Benchmark for C-type Nd2O3

Highest zone-center phonon (calculated without LO-TO splitting). Calculations give 548 cm⁻¹ with DFT (r2SCAN) and 555 cm⁻¹ with r2SCANh. Experiment gives 539 cm⁻¹ (powder, Raman).

Volume. Calculations give 17.28 Å³/atom with DFT (r2SCAN), 17.18 Å³/atom with hybrid DFT (HSE06), 17.21 Å³/atom with r2SCANh and 17.11 Å³/atom with r2SCAN0. In the lab it is 16.97 Å³/atom (diffraction).

Density. Calculations give 6.47 g/cm³ with DFT (r2SCAN), 6.5 g/cm³ with hybrid DFT (HSE06), 6.49 g/cm³ with r2SCANh and 6.53 g/cm³ with r2SCAN0. Measurements give 6.29 g/cm³ (C, phase obtained by shock compression), 6.515 g/cm³ (cubic) and 6.63 g/cm³ (bixbyite).